* SnGe2SeTe2 [P3m1], As replacing Te (AsTe) (3-fold site), 1 in 8: PBEsol (remark: doubtful: it includes the strain energy of another functional's geometry) energy of substitution 0.5 eV
* Pd2Ni3 [C2/m]: PBEsol mean atomic volume 12 Å3/atom
* GaAl2N3 [P3m1], As replacing N (AsN) (next to 4 Al), 1 in 12: HSE06@PBE computed max. energy gap near EF 1.655 eV, computed electronic gap between occupied and empty levels 1.655 eV [measured: GaAl2N3 (alloy, P63mc): band gap = 4.87 eV (film, optical transmittance and reflectance)]
* zinc-blende HgSe [F-43m]: WC Voigt–Reuss–Hill shear modulus 10.90 GPa, VRH Young's modulus 30.66 GPa, second-order elastic constant C11 62.24 GPa, second-order elastic constant C44 17.14 GPa, transverse elastic wave velocity in the polycrystal 1.174 km s⁻¹, elastic Debye temperature θD 128.4 K [measured: shear modulus = 14.8 GPa (isotropic average of measured elastic constants), C11 = 62.2 GPa (ultrasonic wave velocities), C44 = 22.7 GPa (ultrasonic wave velocities), Debye temperature = 151 K (from elastic constants, 10 MHz pulse-echo elastic constants)]
* GaLu2InO6 [R3]: MACE-MPA-0+D3(BJ) (machine-learned potential) second-order elastic constant C44 70.31 GPa, highest Gamma-point phonon wavenumber of the calculated cell 613.6 1/cm, energy of mixing ΔE_mix (reference states: GaIn3O6 and GaLu3O6, both in space group R3) -1.234 meV per atom, Hill-averaged Poisson ratio 0.318, aggregate compressional wave velocity VP 5.469 km s⁻¹, transverse elastic wave velocity in the polycrystal 2.824 km s⁻¹
* SbI4 [Imma]: PBEsol+D3(BJ) (remark: doubtful) density of states within about 0.4 eV of the Fermi energy 0.695 states/eV per atom
* Mg3ZnS4 [P-43m]: PBE mean atomic volume 22 Å3/atom
* NiSbTe4 [P2/m], neutral Sb-on-Ni antisite (SbNi), 24-atom cell, from the pure elements: PET-OMat-S (machine-learned potential) formation energy E_f 0.6 eV
* monoclinic Li2ZrO3 [C2/c]: PBE formation energy -2.8 eV per atom [measured: formation enthalpy = -1757.3 kJ/mol, or -3.0355 eV/atom (298 K)]
* In2NSb (11-20) surface [R3m], 3.9 Å film: PBE computed VBM–CBM gap 1.0 eV
* In2AlGaP3As [Cm]: PBE+D3(BJ)-ATM compression modulus 71 GPa
* rutile-type RuO2: vdW-DF-C09 mean atomic volume 10 Å3/atom [measured: volume = 10.46 Å³/atom (diffraction)]
* Pt2Al3 [P-3m1], neutral O at an interstitial site (O_{i}), under -0.8% of biaxial strain in the (0001) plane, 30-atom cell, Al-rich: PBE (remark: doubtful: it includes the strain energy of another functional's geometry) formation energy E_f -0.8 eV
* LuScNi2Sb2 (11-20) surface [R3m], 8.6 Å film: PBEsol electron affinity 3.7 eV
* ZrN (10-10) surface [P6_3/mmc], 11.0 Å film: WC density of states within about 0.2 eV of the Fermi energy 0.376 states/eV per atom
* GaAl5Sb6 [Pm], neutral Ga-on-Al antisite (GaAl) (site 3 of 5), 24-atom cell: PBEsol computed max. energy gap near EF 0.593 eV, computed electronic gap between occupied and empty levels 0.593 eV
* SrSiN2 [Cmce]: PBEsol directionally averaged hole effective mass (harmonic mean) 0.873 m0
* TiO2(B) [C2/m]: PBEsol mean atomic volume 12 Å3/atom [measured: TiO2 (P42/mnm): volume = 10.40 Å³/atom (diffraction)]
* Ti2Pt2GeSi (11-20) surface [R3m], 4.2 Å film: PBE work function Φ 4.1 eV
* TaMoSe3Te [P3m1], Sb replacing Se (SbSe) (site 2 of 3), 16.7% Sb: rev-vdW-DF2 density of states within about 0.4 eV of the Fermi energy 0.392 states/eV per atom
* NiAgCu2 (100) surface [I-4m2], 5.5 Å film: PBEsol γ_surf 1.7 J/m^2
* monoclinic KO3Cl [P2_1/m], neutral O monovacancy (VO) (2-fold site), 40-atom cell, from the pure elements: MACE-MPA-0 (machine-learned potential) formation energy E_f 1.2 eV
* TaNbCP (11-20) surface [P-6m2], 4.0 Å film: PBE separation of the film's two opposite outermost atomic planes 3.777 Å
* FeAsS [P21/c], (010) surface, 5.6 Å film: r2SCAN (remark: doubtful) ionisation energy 5.1 eV